First-principles data

With HSEsol, we obtain for GeC7 (#215) a calculated lowest direct band-gap energy E_dir of 3.455 eV. With PBE0, we obtain for InGa3TeSe3 (P3m1) (-1.5% biaxial strain in the (0001) plane) a calculated lowest direct band-gap energy E_dir of 2.123 eV. With HSE06@PBE, we obtain for Sn2S3O12 (#148) (-1% biaxial strain in the (0001) plane) a calculated lowest direct band-gap energy E_dir of 4.257 eV. Calculations on AgAlO2 (#33) (at 8 GPa) with hybrid DFT (HSE06) yield a calculated lowest direct band-gap energy E_dir of 2.785 eV. Calculations on Ge2SiN4 (#11) (+1% uniaxial strain along [100]) with HSE06@PBE yield a calculated lowest direct band-gap energy E_dir of 4.256 eV. Calculations on Cs2AgSbCl6 double perovskite (#225) (+2% biaxial strain in the (110) plane) with DFT (r2SCAN) yield a calculated lowest direct band-gap energy E_dir of 2.588 eV. Calculations on Na2Ba2H3F3 (#115) (at 6 GPa) with GW (G₀W₀@PBE) yield a calculated lowest direct band-gap energy E_dir of 5.936 eV. When SnSe0.75S1.25 (alloy, P-3m1) is measured, the optical gap is 1.71 eV (300 K, piezoreflectance). With PBEsol+D3(BJ)-ATM, we obtain for ordered SnSe0.75S1.25 (#8) a calculated lowest direct band-gap energy E_dir of 0.904 eV. With DFT (PBEsol), we obtain for SnCdGe2N4 (#8) a calculated lowest direct band-gap energy E_dir of 0.651 eV. When GaP0.5As0.5 (alloy, F-43m) is measured, the smallest direct gap is 2.04 eV (polycrystal, 1e+17 carriers per cm³, 300 K, electroreflectance). With revPBE+D3(BJ), we obtain for CuPt-ordered GaP0.5As0.5 (#160) (-1% uniaxial strain along [11-20]) a calculated lowest direct band-gap energy E_dir of 0.723 eV. Calculations on InBNP (#187) with GW (G₀W₀@PBE) yield a calculated lowest direct band-gap energy E_dir of 1.148 eV. With HSE06@PBE, we obtain for CaPbZr2O6 (Pmm2) a calculated lowest direct band-gap energy E_dir of 4.811 eV.